DFT results

| formula | space group | case | expt. | method | remark | result |
|---|---|---|---|---|---|---|
| Bi2Pd (100) surface | #139 | 6.7 Å thick film | - | PET-OMat-S (machine-learned potential) | - | surface energy 0.46 J/m² |
| rock-salt PbSe | Fm-3m | - | volume = 28.71 Å³/atom (diffraction) | r²SCAN | - | mean atomic volume 29.5 Å³ per atom |
| BaI2 (barium iodide) | #157 | V_I^0 defect (4-fold site), 27-atom supercell | - | PBE | - | mean radial shift ⟨Δr⟩ of the defect's first neighbours (negative if inward) -0.174 Å; max. displacement of host atoms 0.295 Å |
| NbMoN2 | #187 | Ta_Nb defect, on 1 of 8 sublattice sites | - | PET-OMAD-S (machine-learned potential) | - | substitutional energy -0.01 eV |
| CaMnSi | P4/nmm | (100) surface, 5.9 Å film | - | PBE | - | surface energy 1.19 J/m² |
| rock-salt tin carbide (001) surface | - | 9.5 Å thick film | - | PBE | doubtful: it includes the strain energy of another functional's geometry | surface energy 0.51 J/m² |
| GaAlN2 | R3m | (11-20) surface, 4.7 Å film | - | WC | doubtful: it includes the strain energy of another functional's geometry | surface energy 2.28 J/m² |
| AcN | P63mc | Ba substituting for Ac, 1 in 18 | - | MACE-MPA-0 (machine-learned potential) | - | substitutional energy 1.46 eV |
| KInTe2 | I4/mcm | Ti substituting for In, 1 in 8 | - | MACE-MPA-0 (machine-learned potential) | - | substitutional energy -0.39 eV |
| ordered In0.5Al0.5Sb | #115 | Te_Sb defect, on 1 of 16 sublattice sites | - | r²SCAN | - | a-axis lattice constant 4.507 Å; lattice constant c 6.419 Å; average bond length at the dopant site (4 nearest neighbors) 2.864 Å; relative change in volume per atom 1.207 % |
| BiSb3Se2Te4 | - | neutral Te vacancy (site 1 of 4) in a sheet, 20-atom cell | - | PBE | doubtful | valence band maximum below the vacuum level 4.64 eV |
| FeB-type hafnium monosilicide (100) surface | - | 17.1 Å thick film | - | PET-OMat-S (machine-learned potential) | - | surface energy 2.29 J/m² |
| inverse perovskite strontium lithium hydride | #221 | V_Li^0 defect, 40-site supercell, all Δμ = 0 relative to the elemental phases | - | r²SCAN | doubtful: it includes the strain energy of another functional's geometry | E_f 3.33 eV |
| ZnGeN2 (zinc germanium nitride) | #156 | - | - | PBE | - | a-axis lattice constant 3.213 Å; lattice constant c 5.358 Å |
| IrCuAl4 | I422 | (100) surface, 12.1 Å film | - | PBEsol | - | work function Φ 4.30 eV |
| chalcopyrite cadmium germanium arsenide | - | - | a = 5.945, c = 11.215 Å (tetragonal chalcopyrite, high-resolution XRD) | r²SCAN | - | a-axis lattice constant 5.981 Å; lattice constant c 11.30 Å |
| SnPtS4 | P2/m | - | - | PBE+D3(BJ) | - | mean atomic volume 20.0 Å³ per atom |
| Ta2WS6 | #8 | two-dimensional (2D) nanosheet, 1-layer-thick film | - | optB88-vdW | - | work function Φ 6.16 eV |
| BaSrTiNbO6 | Pmmm | - | - | PBEsol | - | formation energy from the elements -3.11 eV/atom |
| YNbO4 | P2/c | (001) surface, 10.5 Å film | - | HSE06@PBE | - | valence band maximum below the vacuum level 8.38 eV |
| ordered PbS0.8Te0.2 (110) surface | #12 | 8.2 Å thick film | - | PW91 | doubtful: it includes the strain energy of another functional's geometry | surface energy 0.30 J/m² |
| Li2MgAg4Cd | #166 | Al_Cd defect, on 1 of 4 sublattice sites | - | PBE | - | density of states within about 0.4 eV of the Fermi energy 0.307 states/eV per atom |
| AlB2-type vanadium diboride (11-20) surface | #191 | 7.5 Å thick film | - | LDA | - | density of states within about 0.2 eV of the Fermi energy 0.362 states/eV per atom |
| Ta4WC5 (010) surface | #71 | 8.8 Å thick film | - | PBE | doubtful: it includes the strain energy of another functional's geometry | surface energy 1.58 J/m² |
| HfZrO4 | P21/m | (010) surface, 7.2 Å film | - | PBE | - | valence band maximum below the vacuum level 5.94 eV |
| ZnSiTe3 | #160 | two-dimensional (2D) nanosheet, 1-layer-thick film | - | rev-vdW-DF2 | - | density of states within about 0.2 eV of the Fermi energy 0.403 states/eV per atom |
| TaW6Mo | #166 | Mo_W^0 defect (next to 3 Mo, 1 Ta and 4 W), 32-site supercell, all Δμ = 0 relative to the elemental phases | - | BLYP | doubtful: it includes the strain energy of another functional's geometry | E_f -0.03 eV |
| BaSrPd4As4 | #12 | V_As^0 defect (site 2 of 2), 30-site supercell, all Δμ = 0 relative to the elemental phases | - | r²SCAN | doubtful: it includes the strain energy of another functional's geometry | E_f 1.44 eV |
| PtNi2 (001) surface | #10 | 18.8 Å thick film | - | vdW-DF-cx | - | work function Φ 5.37 eV |
| calcium carbide-II | #15 | - | CaC2 (P-1): volume = 16.32 Å³/atom (diffraction) | PET-OMat-S (machine-learned potential) | - | mean atomic volume 16.2 Å³ per atom |
| CoCu | #166 | - | - | EAM (force field) | - | K0 140 GPa |
| Li2Mg3As2S | #123 | I_S defect, on 1 of 4 sublattice sites | - | PET-MAD-S 1.6 (machine-learned potential) | - | substitutional energy 2.01 eV |